Simulation summary

LuMoO<sub>4</sub>Br [P-1], -0.8% uniaxial strain along [001]; DD-RSH-CAM+SOC; theoretical smallest direct gap 4.455 eV
lithium metatitanate [Imm2]; PET-MAD-S 1.6 (machine-learned potential); volume 8.6 Å³ per atom; vs observed: Li2TiO3 (C2/c): volume 8.86 Å³/atom (diffraction)